DFT results

At the r²SCAN+rVV10 level, Na3VO2(HIO6)·5H2O (P-1, triclinic) shows a crystallographic density Dx of 2.79 g/cm³, a formation energy with respect to competing phases of -7 meV per atom and a crystal binding energy relative to isolated atoms of 3.84 eV/atom.
At the DFT-LDA level, YSbO4 (P2/c, monoclinic) shows a ΔHf of -2.71 eV/atom.
At the hybrid DFT (HSE06) level, AgCd2GaTe4 (I-4) shows a calculated band gap of 1.18 eV.
Experiment gives ZnGeAs2 (I-42d) a density of 5.32 g/cm³ (chalcopyrite). At the DFT (r2SCAN) level, chalcopyrite ZnGeAs2 (I-42d) shows a crystallographic density Dx of 5.30 g/cm³, a formation energy with respect to competing phases of -61 meV per atom and a crystal binding energy relative to isolated atoms of 3.00 eV/atom.
According to DFT (PBE), Cs2SrBi3 (P63/mmc) has a crystallographic density Dx of 6.50 g/cm³, a formation energy with respect to competing phases of 57 meV per atom, a crystal binding energy relative to isolated atoms of 2.26 eV/atom and a density of states at the Fermi level of 0.36 per eV per atom.
Experiment gives BeF2 (Fd-3m) a formation enthalpy of -242 kcal/mol (β-cristobalite type, 298 K). According to hybrid DFT (HSE06), BeF2 (Fd-3m) has a ΔHf of -3.41 eV/atom.
At the DFT (r2SCAN) level, NaAl3P2Se2 (P-4m2) (temperature: 300, doping: 20) shows a transport effective mass of electrons for n = 10²⁰ cm⁻³ at 300 K of 0.47 m₀, an n-type Fermi surface complexity factor Nv*K* at 10²⁰ cm⁻³ and 300 K of 1.1, an n-type PF_max (best axis, 300 K, τ = 10 fs) of 6.6 μW/(cm K²), a hole m*_cond at p = 10²⁰ cm⁻³ and 300 K of 1.47 m₀, a p-type Fermi surface complexity factor Nv*K* at 10²⁰ cm⁻³ and 300 K of 8.9 and a doping-optimized p-type power factor along the most favorable axis at 300 K for a 10 fs scattering time of 53.4 μW/(cm K²).
At the r²SCAN+rVV10 level, CsMoI4 (R3m) shows a net magnetic moment μ of 0.50 μ_B/atom.
At the HSE06+D3 level, TaBS (P-3m1) shows a net magnetic moment μ of 0.00 μ_B/atom.
According to r²SCAN+U+rVV10, Ni(OH)3·H2O (Pc, monoclinic) has an average volume per atom of 6.4 Å³/atom.
According to r²SCAN+U, Li3V5O8 (P2/m) has a ΔHf of -2.40 eV/atom.
According to hybrid DFT (HSE06), NO2Br (Pmmn, orthorhombic) has a calculated band gap of 3.46 eV.
Experimentally, Rb2HfF6 (P-3m1) has a volume of 17.43 Å³/atom (diffraction). According to DFT (PBE), Rb2HfF6 (rubidium hexafluorohafnate) (Fm-3m, cubic) has an average volume per atom of 20.9 Å³/atom.
At the DFT (r2SCAN) level, the calcium nickel germanide CaNi2Ge2 (I4/mmm, tetragonal) shows a modulus of rigidity (G) of 45 GPa and a Young's modulus E of 117 GPa.
According to DFT (r2SCAN), the Li-Ga-Pb compound Li6Ga2Pb (P-3m1, trigonal) (nonmagnetic calculation) has a ΔHf of -0.36 eV/atom.
According to r²SCAN+rVV10, the actinium iridium iodide Ac6IrI10 (P-1, triclinic) has an average volume per atom of 45.5 Å³/atom.